Simulation summary

| formula | space group | case | observed | method | remark | result |
|---|---|---|---|---|---|---|
| TiRh | P2/m, No. 10 | - | - | PET-OMat-S (machine-learned potential) | - | lowest zone-centre optic mode frequency (negative when imaginary) 74.37 cm^-1 |
| Y3InO | Pm-3m | on the lattice of Y3AlO | - | MS2 | - | DOS within ~0.2 eV of EF 0.562 states/eV per atom |
| Ta4AsP3 | Cm, No. 8 | - | - | r2SCAN+SOC | - | calculated bandgap energy 0.00 eV |
| Ta2MoCN2 | Ama2, No. 40 | - | - | hybrid DFT (HSE06) | - | DOS within ~0.4 eV of EF 0.147 states/eV per atom |
| Ti2Sn | P63/mmc, No. 194 | at 4 GPa | - | DFT (r2SCAN) | - | calculated bandgap energy 0.00 eV |
| GaAl2BN4 | Pm, No. 6 | - | - | PET-OMAD-S (machine-learned potential) | - | volume per atom 9.4 A^3/atom |
| FrCs3Br4 | Cmmm, No. 65 | - | - | r2SCAN+D3(BJ)-ATM | without LO-TO splitting | maximum zone-center phonon frequency (no LO-TO splitting) 86 cm^-1 |
| TiNi2 | Fd-3m, No. 227 | -0.8% uniaxial strain along [001] | - | PET-OMAD-S (machine-learned potential) | - | volume per atom 12.1 A^3/atom |
| ZrTiTe4 | C2/m, No. 12 | at 2 GPa | - | HSE06+D3(BJ) | - | DOS within ~0.2 eV of EF 0.228 states/eV per atom |
| IrN2 | P21/c | +1.5% uniaxial strain along [100] | - | hybrid DFT (HSE06) | - | calculated bandgap energy 1.19 eV |
| B2NP | P-4m2 | - | - | DFT (PBEsol) | - | Debye characteristic temperature from elastic data 1305 K |
| Al3P2N | P-4m2 | - | - | PET-MAD-S 1.6 (machine-learned potential) | - | formation enthalpy -0.82 eV atom⁻¹ |
| Na2Mg2PSb | P4mm | - | - | DFT (PBEsol) | - | lowest zone-centre optic mode frequency (negative when imaginary) 71.28 cm^-1 |
| B2 RuAl | Pm-3m | -2.4% uniaxial strain along [001] | unstrained RuAl (Pm-3m): resistivity 14.3 μΩ cm (polycrystal, 300 K, van der Pauw) | DFT (PBEsol) | - | room-temperature resistivity 6.4 micro-ohm cm |
| K2AgLiTeSe | I212121, No. 24 | - | - | hybrid DFT (HSE06) | - | Debye characteristic temperature from elastic data 200.9 K |
| LiVTe2 | P63/mmc, No. 194 | -1% biaxial strain in the (0001) plane | - | hybrid DFT (HSE06) | - | volume per atom 20.8 A^3/atom |
| Mg2Cd | C2/c | - | - | DFT (PBEsol) | - | volume per atom 21.1 A^3/atom |
| LaYInZn | F-43m, No. 216 | - | - | hybrid DFT (HSE06) | - | calculated bandgap energy 0.00 eV |
| Tl2HfZrS4Cl2 | Pm, No. 6 | - | - | hybrid DFT (HSE06) | - | calculated bandgap energy 2.07 eV |
| B4NP2As | R3m, No. 160 | - | - | hybrid DFT (HSE06) | - | volume per atom 10.7 A^3/atom |
| Li4OBrI | I4mm | - | - | DFT (r2SCAN) | - | effective mass of electrons 0.44 mₑ |
| Hf2Sn | I4/mmm, No. 139 | - | - | DFT-LDA | - | DOS within ~0.2 eV of EF 0.495 states/eV per atom; mean carrier speed at the Fermi energy 3.346 10⁵ m/s |
| Al4NP3 | R3m | - | - | PET-OMAD-S (machine-learned potential) | - | bulk elastic modulus 95 GPa |
| Ti6IrBi | Pm-3, No. 200 | +0.5% biaxial strain in the (001) plane | - | r2SCAN-L | - | DOS within ~0.2 eV of EF 1.072 states/eV per atom |
| Ag2HfBr4Cl2 | C2/m, No. 12 | - | - | r2SCAN+rVV10 | - | formation enthalpy -1.35 eV atom⁻¹ |
| Mg2PtPd | Cmmm, No. 65 | - | - | DFT (PBEsol) | - | volume per atom 15.4 A^3/atom |
| In3GaP3Sb | R3m, No. 160 | - | - | PET-OMat-S (machine-learned potential) | - | volume per atom 27.3 A^3/atom |
| YAgSe2 | C2/m, No. 12 | +0.5% biaxial strain in the (010) plane | - | DFT (r2SCAN) | - | volume per atom 26.4 A^3/atom |
| CdBe3S3Se | Pmm2 | +3% uniaxial strain along [100], other dimensions held | - | DFT (PBEsol) | without LO-TO splitting | maximum zone-center phonon frequency (no LO-TO splitting) 591 cm^-1 |
| CdHgC4N4Se2S2 | C2 | - | - | DFT (PBEsol) | - | volume per atom 22.5 A^3/atom |
| Rb3WO3F3 | R3, No. 146 | - | - | DFT (r2SCAN) | without LO-TO splitting | maximum zone-center phonon frequency (no LO-TO splitting) 919 cm^-1 |
| Nb2Ta | C2/m | - | - | DFT (r2SCAN) | - | lowest zone-centre optic mode frequency (negative when imaginary) 146.1 cm^-1 |